Calculated properties

formula  symmetry  theory  result  measured
Ba1 Hg1  Pm-3m, No. 221  DFT (r2SCAN)  C11 44.2 GPa; C12 18.2 GPa; C44 16.0 GPa  -
RbLi2VSe4  I-42m  r2SCAN+rVV10 shifted to the HSE06 gap  n(E ⊥ c) at 589 nm 3.18; refractive index for 589 nm light polarised parallel to the c-axis 3.20  -
Al2 C1 Ge2 Y2  I4/mmm, No. 139  DFT (r2SCAN)  C11 181 GPa; C12 87.4 GPa; C13 36.1 GPa; C33 184 GPa; C44 59.5 GPa; C66 110 GPa  -
Ac2 Hg1 O2 S2  P-3m1, No. 164  r2SCAN+rVV10  me* 0.50 m_e  -
Hf1 O4 W1  Cmmm, No. 65  r2SCAN+U  absolute local spin moment on W including SOC 0.92 μB  -
Cu5 La1 Zn7  Imm2, No. 44  DFT (r2SCAN)  orbital-resolved DOS at EF for La 5d (eV⁻¹ per La atom) 1.74; orbital-resolved DOS at EF for La 4f (eV⁻¹ per La atom) 0.10; orbital-resolved DOS at EF for Cu 3d (eV⁻¹ per Cu atom) 0.13; orbital-resolved DOS at EF for Zn 3d (eV⁻¹ per Zn atom) 0.010  -
Ag1 Co6 Y12  Im-3, No. 204  DFT (r2SCAN)  calculated Eg 0.00 eV  -
La3 N6 Nb1 Y2  C2/m, No. 12  DFT (r2SCAN)  absorption cross section per particle volume (C_abs/V) for a small sphere immersed in water, 400 to 700 nm 9.9 μm²/μm³; absorption cross section per particle volume (C_abs/V) for a small sphere immersed in water, 700 to 1350 nm 23 μm²/μm³  -
Mn1 Pt3  P6_3/mmc, No. 194  DFT (r2SCAN)  Mn local moment 4.09 μB; Pt local moment 0.25 μB  Mn1 Pt3 (Pm-3m): ordered moment 3.6 μB (for Mn, 77 K, neutron diffraction with magnetization); Mn1 Pt3 (phase not stated): ordered moment 0.17 μB (for Pt, 77 K, atomically ordered)
Ac1 Cu1 Ir1 O5  P-1, No. 2  r2SCAN+U  mean atomic volume 12.6 Å³/atom  -
Y2Pt5Cu2Au  P4/mbm  DFT (r2SCAN)  mean Y Bader volume 13.6 Å³; mean Pt Bader volume 19.9 Å³; mean Cu Bader volume 11.3 Å³; mean Au Bader volume 19.1 Å³  -
Ba1 Mn1 Mo2 O8  R-3, No. 148  r2SCAN+U  C15 -3.6 GPa  -
Ba2 O6 Sc1 Sn1  Fm-3m, No. 225  DFT (r2SCAN)  heat of formation -2.78 eV/atom  -
Ca2MnN2  C2/m  DFT (r2SCAN)  B/G 1.71; longitudinal speed of sound 6.60 km/s; speed of sound (transverse waves) 3.78 km/s; average elastic wave velocity vm 4.20 km/s; Debye temperature 501 K; κL,min 1.3 W/(m K)  -
Co4 Sc1 Zn8  I4/mmm, No. 139  DFT (r2SCAN)  mean net atomic charge of Sc from Bader analysis 1.61 e; mean net atomic charge of Co from Bader analysis -0.31 e; mean net atomic charge of Zn from Bader analysis -0.05 e  -
Cs2 F10 H4 Pd1  P2_1/c, No. 14  hybrid DFT (HSE06)  calculated Eg 4.41 eV  -
La6 P2 S3 Te1  C2/m, No. 12  r2SCAN+rVV10  Te 5s-band center vs. EF (occupied states) -12.09 eV; tellurium 5p occupation number per atom 4.3; Te 5p-band center vs. EF (occupied states) -3.84 eV; sulfur 3p occupation number per atom 4.5; S 3p-band center vs. EF (occupied states) -4.52 eV  -
NH4NaNi3(P2O7)2·2H2O  C2/c, No. 15  r2SCAN+U  magnitude of e²qQ/h at the N site 0.403 MHz; highest nuclear quadrupole resonance frequency of nitrogen 0.393 MHz  -
trinickel boride (Ni3B)  I-4, No. 82  DFT (r2SCAN)  mean net atomic charge of Ni from Bader analysis 0.08 e; mean net atomic charge of B from Bader analysis -0.24 e  -
Sc5 Te1  P4/mmm, No. 123  DFT (r2SCAN)  plasma frequency ωp 1.72 eV; square root of the mean-square Fermi velocity 1.80 ×10⁵ m/s; interconnect figure of merit ρλ 32.0 ×10⁻¹⁶ Ω m²; smallest principal plasma frequency 1.44 eV; max. plasma freq. 1.85 eV; resistivity–mean free path product along the best axis 27.0 ×10⁻¹⁶ Ω m²  -
As1 Rh1 Y1  Pnma, No. 62  DFT (r2SCAN)  Re εr at 633 nm wavelength 7.2; ε2 at 633 nm 15  -
B1 In2 O12 P3  P6_3/m, No. 176  hybrid DFT (HSE06)  calculated Eg 6.06 eV  -
Ce1 Cs1 S2  R-3m, No. 166  r2SCAN+rVV10  magnitude of e²qQ/h at the S site 0.374 MHz; highest nuclear quadrupole resonance frequency of sulfur 0.187 MHz  -
As2 Ni1 Pd2 V1  Pmc2_1, No. 26  DFT (r2SCAN)  electronic density of states at the Fermi level N(EF) 0.38 per eV per atom  -
Ag2 Ba3 Pt7  R-3m, No. 166  DFT (r2SCAN)  mean net atomic charge of Ba from Bader analysis 1.30 e; mean net atomic charge of Pt from Bader analysis -0.57 e; mean net atomic charge of Ag from Bader analysis 0.06 e  -
BaCeAuTeSe2  Cmcm  r2SCAN+rVV10  opposite-spin valence band edge below the VBM 0.55 eV; opposite-spin CBM relative to the overall CBM 0.13 eV  -
Cu3 La2 Ni1 Sb4  P-4m2, No. 115  DFT (r2SCAN)  absorption cross section per particle volume (C_abs/V) for a small sphere immersed in water, 400 to 700 nm 17 μm²/μm³; absorption cross section per particle volume (C_abs/V) for a small sphere immersed in water, 700 to 1350 nm 4.8 μm²/μm³  -
Ge2 Ta1 Ti2  P4/mbm, No. 127  DFT (r2SCAN)  mean Ti Bader volume 10.7 Å³; mean Ta Bader volume 19.3 Å³; mean Ge Bader volume 19.6 Å³  -
Bi1 Pd1 Pt5  P4/mmm, No. 123  DFT (r2SCAN)  electric field gradient Vzz at Pd -1.72 ×10²¹ V/m²; η of the EFG at Pd 0.00; magnitude of e²qQ/h at the Pd site 27.4 MHz; highest nuclear quadrupole resonance frequency of palladium 8.23 MHz; electric field gradient Vzz at Bi -23.0 ×10²¹ V/m²; η of the EFG at Bi 0.00  -
Ce1 Na6 O5  I4mm, No. 107  DFT (r2SCAN)  heat of formation -2.01 eV/atom  -
Cu1 Mg14 Sb1  P-6m2, No. 187  DFT (r2SCAN)  mean net atomic charge of Cu from Bader analysis -2.88 e; mean net atomic charge of Sb from Bader analysis -2.71 e  -
C3H7N4Cl  C2/c  r2SCAN + spin-orbit coupling  valence-band spin-splitting energy 0.00 meV; spin-splitting parameter α of the valence band 0.00 eV Å; spin-splitting energy ΔE (CB) 0.00 meV; k-linear conduction-band spin-splitting coefficient 0.00 eV Å  -